First-principles data

| crystal | space group | case | theory | result | measured |
|---|---|---|---|---|---|
| monoclinic ZrO2 | P21/c | -4.5% uniaxial strain along [001], other dimensions held | HSE06@PBE | theoretical direct band gap 5.931 eV | unstrained ZrO2 (monoclinic, P21/c): smallest direct gap 5.3 eV (electron energy loss spectroscopy) |
| triclinic C10H9N3 | P-1 | pressurized to 0.5 GPa | HSE06+D3 | lattice constant a 7.676 Å; lattice constant b 7.864 Å; lattice constant c 8.186 Å; calculated density 1.346 g/cm^3; average nearest-neighbor distance 1.150 Å; shortest bond length from N to its first coordination sphere 1.157 Å | C10H9N3 (P-1): a = 8.008, b = 8.161, c = 8.197 Å (single crystal, 200 K, single-crystal X-ray diffraction, on the paper's own axes) |